{"formula": "Al5NP4", "sg": "Imm2", "xc": "PBEsol", "v_L (polycrystal) [km s⁻¹]": 8.098, "transverse acoustic velocity v_T in polycrystalline form [km s⁻¹]": 4.511, "θ_D from elastic constants [K]": 570.8}
{"formula": "cubic perovskite BaSiO3", "sg": "Pm-3m", "xc": "MACE-MPA-0 (machine-learned potential)", "v_L (polycrystal) [km s⁻¹]": 7.100, "transverse acoustic velocity v_T in polycrystalline form [km s⁻¹]": 4.020, "θ_D from elastic constants [K]": 592.1}
{"formula": "Nb2TiCN2", "sg": "Cm", "xc": "PBEsol", "v_L (polycrystal) [km s⁻¹]": 8.525, "transverse acoustic velocity v_T in polycrystalline form [km s⁻¹]": 4.855, "θ_D from elastic constants [K]": 733.2}
{"formula": "CaYCuGa", "sg": "F-43m", "xc": "PET-OMat-S (machine-learned potential)", "v_L (polycrystal) [km s⁻¹]": 4.380, "transverse acoustic velocity v_T in polycrystalline form [km s⁻¹]": 2.445, "θ_D from elastic constants [K]": 286.6}
{"formula": "IrVZr", "sg": "Imma", "xc": "PBEsol", "v_L (polycrystal) [km s⁻¹]": 5.371, "transverse acoustic velocity v_T in polycrystalline form [km s⁻¹]": 2.690, "θ_D from elastic constants [K]": 356.0}
{"formula": "NbTaSn2O7", "sg": "Cm", "xc": "PBEsol", "v_L (polycrystal) [km s⁻¹]": 4.413, "transverse acoustic velocity v_T in polycrystalline form [km s⁻¹]": 2.375, "θ_D from elastic constants [K]": 329.0}
{"formula": "Ti2V2CN", "sg": "Imm2", "xc": "PBEsol", "v_L (polycrystal) [km s⁻¹]": 8.176, "transverse acoustic velocity v_T in polycrystalline form [km s⁻¹]": 4.619, "θ_D from elastic constants [K]": 673.0}
{"formula": "Sc2GaAl3", "sg": "Pmm2", "xc": "PBEsol", "v_L (polycrystal) [km s⁻¹]": 6.955, "transverse acoustic velocity v_T in polycrystalline form [km s⁻¹]": 4.292, "θ_D from elastic constants [K]": 541.3}
{"formula": "Cu3In2GaTe6", "sg": "Cm", "xc": "r2SCAN", "v_L (polycrystal) [km s⁻¹]": 3.573, "transverse acoustic velocity v_T in polycrystalline form [km s⁻¹]": 1.848, "θ_D from elastic constants [K]": 199.7}
{"formula": "AlN", "sg": "R3m", "xc": "PBEsol", "v_L (polycrystal) [km s⁻¹]": 10.55, "transverse acoustic velocity v_T in polycrystalline form [km s⁻¹]": 6.072, "θ_D from elastic constants [K]": 917.0, "experiment": "AlN (P63mc): transverse speed of sound 6360 m/s; AlN (wurtzite, P63mc): longitudinal speed of sound 10127 m/s, Debye temperature 950 K (0 K, calorimetric)"}
{"formula": "Mg3NBi", "sg": "Pm-3m", "xc": "PET-MAD-S 1.6 (machine-learned potential)", "v_L (polycrystal) [km s⁻¹]": 4.885, "transverse acoustic velocity v_T in polycrystalline form [km s⁻¹]": 2.952, "θ_D from elastic constants [K]": 377.8}
{"formula": "AuK4Cl3", "sg": "Pm-3m", "xc": "MACE-MPA-0 (machine-learned potential)", "v_L (polycrystal) [km s⁻¹]": 3.227, "transverse acoustic velocity v_T in polycrystalline form [km s⁻¹]": 1.717, "θ_D from elastic constants [K]": 175.6}
{"formula": "Re2CoZn", "sg": "P4mm", "xc": "PBEsol", "v_L (polycrystal) [km s⁻¹]": 4.819, "transverse acoustic velocity v_T in polycrystalline form [km s⁻¹]": 2.369, "θ_D from elastic constants [K]": 335.7}
{"formula": "Lu3MgN", "sg": "Pm-3m", "xc": "HSE06", "v_L (polycrystal) [km s⁻¹]": 4.260, "transverse acoustic velocity v_T in polycrystalline form [km s⁻¹]": 2.511, "θ_D from elastic constants [K]": 297.9}
{"formula": "AlPtRhMg", "sg": "F-43m", "xc": "PET-OMat-S (machine-learned potential)", "v_L (polycrystal) [km s⁻¹]": 4.749, "transverse acoustic velocity v_T in polycrystalline form [km s⁻¹]": 2.297, "θ_D from elastic constants [K]": 314.8}
{"formula": "AgAuZrMg", "sg": "F-43m", "xc": "PET-OMAD-S (machine-learned potential)", "v_L (polycrystal) [km s⁻¹]": 4.013, "transverse acoustic velocity v_T in polycrystalline form [km s⁻¹]": 1.901, "θ_D from elastic constants [K]": 241.6}
{"formula": "Pt2Pd6Zr", "sg": "Immm", "xc": "PBEsol", "v_L (polycrystal) [km s⁻¹]": 4.821, "transverse acoustic velocity v_T in polycrystalline form [km s⁻¹]": 2.358, "θ_D from elastic constants [K]": 318.9}
{"formula": "AlAuNb", "sg": "I4mm", "xc": "PBEsol", "v_L (polycrystal) [km s⁻¹]": 4.857, "transverse acoustic velocity v_T in polycrystalline form [km s⁻¹]": 2.423, "θ_D from elastic constants [K]": 319.2}
{"formula": "CsCl-type ZnY", "xc": "PET-OMAD-S (machine-learned potential)", "v_L (polycrystal) [km s⁻¹]": 4.122, "transverse acoustic velocity v_T in polycrystalline form [km s⁻¹]": 2.272, "θ_D from elastic constants [K]": 269.8, "experiment": "Debye temperature 307 K (from the elastic constants, on a single crystal)"}
{"formula": "InAl3N4", "sg": "P-43m", "xc": "r2SCAN", "v_L (polycrystal) [km s⁻¹]": 8.568, "transverse acoustic velocity v_T in polycrystalline form [km s⁻¹]": 4.830, "θ_D from elastic constants [K]": 707.4}
{"formula": "W2SrBaO8", "sg": "I-4", "xc": "optPBE-vdW", "v_L (polycrystal) [km s⁻¹]": 4.060, "transverse acoustic velocity v_T in polycrystalline form [km s⁻¹]": 2.159, "θ_D from elastic constants [K]": 283.5}
{"formula": "Ti2HfN3", "sg": "Immm", "xc": "PBEsol", "v_L (polycrystal) [km s⁻¹]": 7.775, "transverse acoustic velocity v_T in polycrystalline form [km s⁻¹]": 4.559, "θ_D from elastic constants [K]": 696.5}
{"formula": "TaNb3Au", "sg": "Cm", "xc": "PBEsol", "v_L (polycrystal) [km s⁻¹]": 4.691, "transverse acoustic velocity v_T in polycrystalline form [km s⁻¹]": 2.219, "θ_D from elastic constants [K]": 286.5}
{"formula": "AuRh3Ta4", "sg": "I4/mmm", "xc": "PBEsol", "v_L (polycrystal) [km s⁻¹]": 4.828, "transverse acoustic velocity v_T in polycrystalline form [km s⁻¹]": 2.426, "θ_D from elastic constants [K]": 323.6}
{"formula": "Cr3VZr4Ge4", "sg": "C2/m", "xc": "PBEsol", "remark": "doubtful", "v_L (polycrystal) [km s⁻¹]": 5.859, "transverse acoustic velocity v_T in polycrystalline form [km s⁻¹]": 3.338, "θ_D from elastic constants [K]": 437.8}
{"formula": "Cu4Li3NaS4", "sg": "C2/m", "xc": "PBEsol", "v_L (polycrystal) [km s⁻¹]": 4.548, "transverse acoustic velocity v_T in polycrystalline form [km s⁻¹]": 2.202, "θ_D from elastic constants [K]": 297.6}
{"formula": "Mn3Pb", "sg": "Cmcm", "xc": "PBEsol", "v_L (polycrystal) [km s⁻¹]": 4.338, "transverse acoustic velocity v_T in polycrystalline form [km s⁻¹]": 2.339, "θ_D from elastic constants [K]": 322.2}
{"formula": "SrPd2Pt2Ag", "sg": "Imm2", "xc": "HISS", "v_L (polycrystal) [km s⁻¹]": 3.860, "transverse acoustic velocity v_T in polycrystalline form [km s⁻¹]": 1.887, "θ_D from elastic constants [K]": 238.6}
{"formula": "Cs2I2S5O", "sg": "Cm", "xc": "PBEsol", "v_L (polycrystal) [km s⁻¹]": 2.473, "transverse acoustic velocity v_T in polycrystalline form [km s⁻¹]": 1.393, "θ_D from elastic constants [K]": 150.8}
{"formula": "W2NbTaC2", "sg": "Pm", "xc": "PBEsol", "v_L (polycrystal) [km s⁻¹]": 6.000, "transverse acoustic velocity v_T in polycrystalline form [km s⁻¹]": 3.413, "θ_D from elastic constants [K]": 480.9}
{"formula": "InAl3Cd2O8", "sg": "R-3m", "xc": "PBEsol", "v_L (polycrystal) [km s⁻¹]": 6.651, "transverse acoustic velocity v_T in polycrystalline form [km s⁻¹]": 3.384, "θ_D from elastic constants [K]": 504.1}
{"formula": "TiVIr2O8", "sg": "Immm", "xc": "PBEsol", "v_L (polycrystal) [km s⁻¹]": 6.988, "transverse acoustic velocity v_T in polycrystalline form [km s⁻¹]": 3.462, "θ_D from elastic constants [K]": 531.6}